HSE06 gives GaAl<sub>2</sub>B<sub>2</sub>N<sub>5</sub> [R3m, #160] a calculated band gap of 3.7 eV.
r2SCAN gives Ga<sub>5</sub>N<sub>2</sub>As<sub>3</sub> [I-4m2, #119] a calculated band gap of 0.4 eV.
M06-SX predicts that Zn<sub>2</sub>GaPN<sub>4</sub> [I-4, #82] (ε<sub>biax</sub> = +3% in the (001) plane, all other strains zero) has a calculated band gap of 3.7 eV.
SCAN+rVV10 predicts that ZrPdAg [P4/nmm] has a calculated band gap of 0.0 eV.
LDA predicts that FrKI2 [R-3m] (+3% biaxial strain in the (0001) plane, other dimensions held) has a calculated band gap of 3.2 eV.
LDA predicts that MnCo4Ga3 [R-3m] (-1.2% biaxial strain in the (0001) plane) has a calculated band gap of 0.0 eV.
HSE06 predicts that Hf<sub>2</sub>AuAg<sub>3</sub> [P4mm, #99] has a calculated band gap of 0.0 eV.
B3PW91 gives MgCdS2 [I41/amd] a calculated band gap of 2.2 eV.
r2SCAN gives Tl<sub>2</sub>VF<sub>6</sub> [Fm-3m, #225] ([111] axis strained uniaxially by +0.8%) (remark: doubtful: the run may have ended in a false, metastable or unconverged electronic or spin state) a calculated band gap of 0.0 eV.
HSE06 gives NaLiAu<sub>2</sub>F<sub>8</sub> [C2/m, #12] a calculated band gap of 4.2 eV.
HSE06 gives MnAg<sub>2</sub>AuS<sub>4</sub> [I-42m, #121] (+0.5% isotropic strain within the (001) plane) a calculated band gap of 0.0 eV.
HSE06 gives LaRhGa [C2/m] (on the lattice of LaCuGa) a calculated band gap of 0.0 eV.
r2SCAN+rVV10 gives Y<sub>2</sub>Cl<sub>2</sub>I<sub>3</sub>Br [P1, #1] (lattice fixed to that of Sc<sub>2</sub>Cl<sub>2</sub>I<sub>3</sub>Br) a calculated band gap of 2.8 eV.
r2SCAN0 gives Lu<sub>2</sub>S<sub>2</sub>Te [Immm, #71] (lattice fixed to that of Sc<sub>2</sub>S<sub>2</sub>Te) a calculated band gap of 2.7 eV.
When GaP (P63mc) is measured, the band gap is 2.19 eV (nanostructure, film, 10 K, photoluminescence excitation). HSE06 predicts that 2H-gallium phosphide (2 GPa) has a calculated band gap of 2.2 eV.
B3PW91 predicts that SrPdO<sub>3</sub> [C2/m, #12] has a calculated band gap of 3.4 eV.
HSE06 gives Ti<sub>2</sub>Ge<sub>5</sub>C<sub>7</sub> [R3m, #160] a calculated band gap of 1.5 eV.
r2SCANh gives KLiMg2Bi2 [P4mm] a calculated band gap of 1.2 eV.
Experiment gives InP (phase not stated) a band gap of 1.35 eV (p-type layer). HSE06 gives indium phosphide [P6<sub>3</sub>/mmc, #194] (2 GPa) a calculated band gap of 0.0 eV.
PBEsol gives Fr<sub>2</sub>K<sub>2</sub>OBr<sub>2</sub> [I4/mmm, #139] (lattice fixed to that of Fr<sub>2</sub>K<sub>2</sub>OI<sub>2</sub>) a calculated band gap of 1.1 eV.
rev-vdW-DF2 predicts that SrZn<sub>2</sub>AlSi [C2, #5] has a calculated band gap of 0.0 eV.
HSE06 gives LuScAs2O8 [I-4m2] a calculated band gap of 6.0 eV.
DD-r2SCANH+SOC predicts that strontium metavanadate [C2/m, #12] (lattice fixed to that of BaV<sub>2</sub>O<sub>6</sub>) has a calculated band gap of 6.0 eV.
vdW-DF-cx gives LaRh2In2B [P4/mmm] a calculated band gap of 0.0 eV.